Task: estimate the HSE06 result for WV3Se4Te4 [P3m1].
Answer: theoretical energy gap 0.00 eV

Q: What does PBE give for Pb2BiTaO6 (lead bismuth tantalum oxide) [R-3]?
A: The electron effective mass is 0.64 m₀.

Q: What does MACE-MPA-0 (machine-learned potential) give for Sc2PbSnO6 (scandium lead tin oxide) [R-3] (remark: without LO-TO splitting)?
A: The top zone-centre optical mode is 637 1/cm.

Task: estimate the CHGNet 0.3.0 (machine-learned potential) result for VO2 [Fm-3m].
Answer: average volume per atom 9.3 Å^3/atom
In the lab, VO2 (P21/c) shows a volume of 9.79 Å³/atom (diffraction).

Q: What does GLLB-SC give for K3NbO8 (potassium niobium oxide) [I-42m]?
A: The electron effective mass is 4.28 m₀.

Q: What does LDA give for ZrSiO4 [Amm2] (remark: doubtful)?
A: The mh* (harmonic average over directions) is 2.264 m₀.

Q: What does PBE give for In4Al4P4Sb3As [R3m] (+1% biaxial strain in the (0001) plane)?
A: The (0001) out-of-plane strain is -0.510 %.

Q: What does PBE+D3(BJ) give for wurtzite InAs?
A: The min. optical phonon freq. at Γ (imag. as negative) is 36.00 1/cm.

Q: What does PBEsol give for rock-salt ScBi [Fm-3m] (+0.5% [111] uniaxial strain)?
A: The a-axis length is 5.944 Å, the calculated density is 8.032 g/cc, the mean nearest-neighbor separation is 2.972 Å, the shortest Bi nearest-neighbour distance is 2.972 Å, the distance from bismuth to the furthest atom in its first coordination sphere is 2.972 Å and the average strain perpendicular to the loading direction is -0.171 %.
As measured, unstrained ScBi (NaCl type, Fm-3m) has a = 5.95 Å.

Q: What does PBEsol give for L12 YPt3 [Pm-3m]?
A: The calculated density is 16.71 g/cc, the mean nearest-neighbor separation is 2.872 Å, the a-axis length is 4.061 Å and the average nearest-neighbor distance at the 12-coordinate Y site is 2.872 Å.
As measured, it has a = 4.075 Å (ordered Cu3Au type).

Task: estimate the HSE06 result for rhombohedral LaGaO3 [R-3c].
Answer: theoretical energy gap 5.06 eV
Experiment gives LaGaO3 (orthorhombic perovskite, Pnma) a band gap of 4.4 eV.

Q: What does PBEsol give for ZnScAlO4 (zinc scandium aluminum oxide) [Imma]?
A: The min. optical phonon freq. at Γ (imag. as negative) is 129.3 1/cm, the average electronic part of the relative permittivity is 4.091 and the orientationally averaged refractive index in the long-wavelength limit is 2.023.

Task: estimate the LDA result for Nb2O5 [Cmmm] (remark: doubtful: it includes the strain energy of another functional's geometry).
Answer: formation energy from the elements -3.00 eV per atom
As measured, Nb2O5 (phase not stated) has a formation enthalpy of -1900.8 kJ/mol (298 K).

Q: What does SevenNet-0 (machine-learned potential) give for stishovite (SiO2)?
A: The Voigt–Reuss–Hill shear modulus is 207.6 GPa, the Young's modulus E in the Hill approximation is 509.2 GPa, the C11 is 443.5 GPa, the C12 is 219.2 GPa, the C13 is 201.6 GPa and the C33 is 707.4 GPa.
Experiment gives it a shear modulus of 220 GPa (stishovite), a Young's modulus of 536.16 GPa (stishovite, 298 K, isotropic aggregate average from single-crystal elastic constants), a C11 of 453 GPa (stishovite (rutile structure), 298 K), a C12 of 199 GPa (single crystal, Brillouin scattering), a C13 of 203 GPa (stishovite (rutile structure), 298 K) and a C33 of 762 GPa (single crystal, Brillouin scattering).

Q: What does PET-MAD-S 1.6+D3(BJ) (machine-learned potential) give for ordered InSe0.75S0.25 [P-6m2]?
A: The formation energy from the elements is -0.69 eV per atom.

Q: What does r2SCAN give for Sr4RuFeO8 (strontium ruthenium iron oxide) [Cmmm]?
A: The magnetization M is 0.00 Bohr magnetons per atom.